Computed values

compound & space group & method & remark & result & measured \\
\hline
orthorhombic Ag1 Cs2 S4 V1 & #70 & rVV10 & - & formation energy from the elements -1.05 eV per atom & - \\
NaCl-type YbS & - & r²SCAN+D3 & - & isotropic shear modulus 58.4 GPa; polycrystalline Young's modulus E 138 GPa; effective isotropic Poisson ratio 0.178; C$_{11}$ 193 GPa; C$_{12}$ 10.2 GPa; C$_{13}$ 10.2 GPa & - \\
tetragonal B2 C1 Lu1 Ni2 & #139 & rev-vdW-DF2 & - & isotropic shear modulus 75.7 GPa; polycrystalline Young's modulus E 201 GPa; effective isotropic Poisson ratio 0.329; C$_{11}$ 282 GPa; C$_{12}$ 167 GPa; C$_{13}$ 137 GPa & C11 293.9 GPa (77 K, ultrasonic phase method), C12 163.4 GPa (77 K, ultrasonic phase method) \\
rhombohedral Ba3 O8 V2 & #166 & r²SCAN, harmonic & without LO-TO splitting & highest-frequency Γ mode without LO–TO splitting 872 1/cm & - \\
tetragonal O4 P1 Yb1 & #141 & MS2 & - & a-axis length 6.835 Å; cell length c 5.952 Å & a = 6.809, c = 5.964 Å (xenotime) \\
orthorhombic Ag2 O4 W1 & #34 & BEEF-vdW, with its ensemble's spread & - & formation energy from the elements -1.29 eV per atom & Ag2 O4 W1 (phase not stated): formation enthalpy -965.71 kJ/mol \\
wittichenite BiCu$_3$S$_3$ & - & vdW-DF3-opt2 & - & formation energy from the elements -0.26 eV per atom & formation enthalpy -0.3108 eV/atom (powder, 298 K, EMF with solid electrolyte) \\
Al1 Sb1 & - & RPBE & - & bulk modulus 46 GPa & bulk modulus 58 GPa (zincblende) \\
alpha-BaZn2As2 & Pnma & RPBE & - & volume 24.7 Å3/atom & volume 23.19 Å³/atom (diffraction) \\
downeyite (SeO$_2$) & - & BEEF-vdW & - & a-axis length 8.805 Å; cell length c 5.257 Å & a = 8.35 Å (tetragonal) \\
V & Im-3m & r²SCAN+rVV10 & - & volume 13.2 Å3/atom & volume 13.88 Å³/atom (diffraction) \\
CsCl-type CsI & - & PET-OMat, harmonic, on a structure that the potential relaxed and DFT didn't & without LO-TO splitting & highest-frequency Γ mode without LO–TO splitting 46 1/cm & highest zone-centre phonon 63.7 cm⁻¹ (give or take 1.7) \\